Simulation summary

Calculations on wurtzite magnesia with PBEsol (remark: without LO-TO splitting) yield an ω<sub>max</sub>(Γ) of 526 cm-1. Experiment gives MgO (rocksalt, Fm-3m) a highest zone-centre phonon of 396 cm⁻¹ (single crystal, 300 K, infrared spectroscopic ellipsometry).

With r2SCAN, we obtain for 4H-silicon carbide (remark: without LO-TO splitting) an ω<sub>max</sub>(Γ) of 928 cm-1. Experimentally, SiC (3-layer polytype, F-43m) has a highest zone-centre phonon of 795 cm⁻¹ (Raman).

With rVV10, we obtain for 2H-MoTe2 (P63/mmc) (+1.2% uniaxial strain along [1-100]) (remark: without LO-TO splitting) an ω<sub>max</sub>(Γ) of 272 cm-1. Measurements on unstrained MoTe2 (P63/mmc) find a highest zone-centre phonon of 290 cm⁻¹ (micro-Raman).

Calculations on vanadium disulfide (VS<sub>2</sub>) (#164) with vdW-DF-C09 (remark: without LO-TO splitting) yield an ω<sub>max</sub>(Γ) of 441 cm-1. Experiment gives VS2 (P-3m1) a highest zone-centre phonon of 390 cm⁻¹ (powder, 5 K, far-infrared absorption in a CsI pellet).

With MEAM (force field), we obtain for titanium mononitride (TiN) (+1.5% strain along the [111] axis, no transverse cell relaxation) (remark: without LO-TO splitting) an ω<sub>max</sub>(Γ) of 467 cm-1.

Calculations on BiK<sub>4</sub>AsO<sub>5</sub> (#38) with PBEsol+D3 (remark: without LO-TO splitting) yield an ω<sub>max</sub>(Γ) of 718 cm-1.

Calculations on Ga<sub>2</sub>TeSe (#8) with PET-OMat-S+D3(BJ) (machine-learned potential) (remark: without LO-TO splitting) yield an ω<sub>max</sub>(Γ) of 287 cm-1.

Calculations on Al<sub>2</sub>ScYAs<sub>4</sub> (#166) with PET-OMAD-S (machine-learned potential) (remark: without LO-TO splitting) yield an ω<sub>max</sub>(Γ) of 291 cm-1.